DFT results

r2SCAN meta-GGA run on Cs4K2(O2)3 (space group Immm) finished: cell volume per atom = 24.3 Å³ per atom
r²SCAN+rVV10 run on zirconium triselenide (ZrSe3) (space group Cmcm) finished: cell volume per atom = 24.5 Å³ per atom; vs observed: ZrSe3 (P21/m): volume 23.74 Å³/atom (diffraction)
r2SCAN meta-GGA run on HgIn3 (space group R-3m) finished: cell volume per atom = 26.2 Å³ per atom
r2SCAN meta-GGA run on NaCuCO3 (space group P21/m) finished: cell volume per atom = 11.4 Å³ per atom
r2SCAN meta-GGA run on ordered Ba0.5Sr0.5GeO3 (space group C2/c) finished: cell volume per atom = 15.8 Å³ per atom
GGA-PBE run on half-Heusler ZrPdBi finished: cell volume per atom = 23.4 Å³ per atom
r2SCAN meta-GGA run on Mg6Pd (space group I4/mmm) finished: cell volume per atom = 20.6 Å³ per atom
r2SCAN meta-GGA run on Tc3As7 (space group Cmcm) finished: cell volume per atom = 17.0 Å³ per atom
GGA-PBEsol run on BaSb2Te (space group P4/mmm) finished: cell volume per atom = 29.9 Å³ per atom
r2SCAN meta-GGA run on GaGeS (space group R-3m) finished: cell volume per atom = 22.9 Å³ per atom
GGA-PBE run on Nb2GeH2 (space group I4/mmm) finished: cell volume per atom = 11.4 Å³ per atom
r2SCAN meta-GGA run on LiBeB (space group Pnma) finished: cell volume per atom = 10.6 Å³ per atom
r²SCAN+rVV10 run on Pb2InS2I (space group P3m1) finished: cell volume per atom = 30.3 Å³ per atom
r2SCAN meta-GGA run on Ra2CuCd (space group Cmcm) finished: cell volume per atom = 39.9 Å³ per atom
r2SCAN meta-GGA run on RbZn4As3 (space group P4/mmm) finished: cell volume per atom = 22.5 Å³ per atom; vs observed: volume 22.52 Å³/atom (200 K, diffraction)
r²SCAN+rVV10 run on NaTl2TaTe4 (space group I-42m) finished: cell volume per atom = 34.1 Å³ per atom
r²SCAN+rVV10 run on Li5Sb4 (space group I4/mmm) finished: cell volume per atom = 20.6 Å³ per atom
r²SCAN+rVV10 run on BiB3S6 (space group P21/c) finished: cell volume per atom = 21.8 Å³ per atom
r2SCAN meta-GGA run on La2Sb3Te (space group P4mm) finished: cell volume per atom = 31.5 Å³ per atom
rev-vdW-DF2 run on lead bromide iodide (PbIBr) (space group Pnma) finished: cell volume per atom = 33.8 Å³ per atom
r²SCAN+rVV10 run on Hg3O(BF4)F3 (space group P3) finished: cell volume per atom = 18.7 Å³ per atom
r2SCAN meta-GGA run on glaserite K1.5Na0.5SO4 finished: cell volume per atom = 14.4 Å³ per atom; vs observed: volume 14.59 Å³/atom (diffraction)
r2SCAN meta-GGA run on Cd6Ti6O17(TeO3) (space group P1) finished: cell volume per atom = 12.2 Å³ per atom
r2SCAN meta-GGA run on Yb2Ga (space group Pnma) finished: cell volume per atom = 25.9 Å³ per atom